First-principles data

Formula & Symmetry & System & measured & Functional & Remark & Theoretical band gap Eg [eV] \\
\hline
Hf₃ZrS₂Se₆ & Pm, no. 6 & - & - & TPSS & - & 0.53 \\
In₂Al₂PSb₃(010) & Cm, no. 8 & slab thickness = 8.7 Å & - & PBEsol & - & 0.88 \\
Bi₈S₉O₃ & P1, no. 1 & - & - & DD-RSH-CAM & - & 1.90 \\
Hf₂ZrS₃Se₃ & P31m, no. 157 & 2D sheet, 3-layer & - & HSE06+D3 & - & 1.37 \\
Pd₇Ag₂ & P3̄1m, no. 162 & - & - & EV93 & - & 0.00 \\
WPd₄(001) & I4/m, no. 87 & slab thickness = 5.7 Å & - & r2SCAN+SOC & - & 0.00 \\
GaSnTe & C2/m, no. 12 & - & - & HSE06+D3(BJ) & doubtful & 0.30 \\
Co3RuAg6Cu6 & Pm & - & - & HSE06 & - & 0.00 \\
HfPdNiAl & P6̄m2, no. 187 & - & - & HSE06 & - & 0.00 \\
CsAcS₂(112̄0) & R3m, no. 160 & slab thickness = 8.8 Å & - & HSE06 & - & 3.21 \\
TlHgCl₃ & Pnma, no. 62 & - & band gap 2.74 eV (single crystal, 292 K, optical absorption edge) & MS1 & - & 2.90 \\
CdHg₂ZnS₄(112̄0) & P3m1, no. 156 & slab thickness = 10.1 Å & - & HSE06 & - & 1.99 \\
Mg5In2Sn2 & C2/m & - & - & HSE06 & - & 0.00 \\
Sr₃ZnNb₂O₉ & P3̄m1, no. 164 & - & - & HSEsol & - & 4.35 \\
Pd₂AuBi₄(101̄1) & R3̄m, no. 166 & slab thickness = 3.9 Å & - & PBEsol & - & 0.00 \\
Pb₃CdSeTe₃ & Cm, no. 8 & - & - & HSE06 & - & 1.00 \\
Zr₂Ta₂MoC₅(010) & Imm2, no. 44 & slab thickness = 9.0 Å & - & PBEsol & - & 0.00 \\
Zr₂In(100) & C2/m, no. 12 & slab thickness = 11.5 Å & - & HSE03 & - & 0.00 \\
Be₂Cd₂SnPb₃As₈ & C2, no. 5 & - & - & HSE06 & - & 0.00 \\
Hf₂FeIn(110) & P4/mmm, no. 123 & slab thickness = 10.7 Å & - & LDA & - & 0.00 \\
Y₄Ru₃Ni & - & (100) slab, thickness ≈ 7 Å, indexed as {110} in the underlying cubic cell, Pt substituted for the outermost Ni & - & rev-vdW-DF2 & - & 0.00 \\
YPt₂In(010) & P2₁/m, no. 11 & slab thickness = 6.5 Å & - & PBEsol & - & 0.00 \\
B1 SrS & - & - & band gap 4.32 eV (an indirect gap, at an unstated temperature) & GW (G0W0 from PBE) & - & 3.80 \\
Co₂ZnAl₃ & P4/mmm, no. 123 & - & - & HSE06 & - & 0.00 \\